First-principles data

At the r²SCAN+rVV10 level, Y<sub>3</sub>GaO (space group Pnma) shows a mean atomic volume of 20.8 Å3/atom.
According to r2SCAN, Mn<sub>2</sub>FeCoP<sub>2</sub> (space group Pmc2<sub>1</sub>) has a mean atomic volume of 11.7 Å3/atom.
At the r2SCAN level, LiBa<sub>2</sub>ScO<sub>4</sub> (space group P4/mmm) shows a mean atomic volume of 17.0 Å3/atom.
According to r²SCAN+rVV10, LiB (space group R-3m) has a mean atomic volume of 11.1 Å3/atom.
At the r2SCAN level, ZrCrSi (space group Pnma) (spin-unpolarized) shows a mean atomic volume of 15.4 Å3/atom.
At the r²SCAN+U+rVV10 level, Mn2GeI6 (space group P-31m) shows a mean atomic volume of 34.5 Å3/atom.
At the r²SCAN+rVV10 level, Co3InSnS2 (space group R-3m) shows a mean atomic volume of 15.2 Å3/atom.
At the r2SCAN level, chrysoberyl (BeAl<sub>2</sub>O<sub>4</sub>) shows a mean atomic volume of 8.1 Å3/atom. As measured, BeAl2O4 (Pnma) has a volume of 8.14 Å³/atom (diffraction).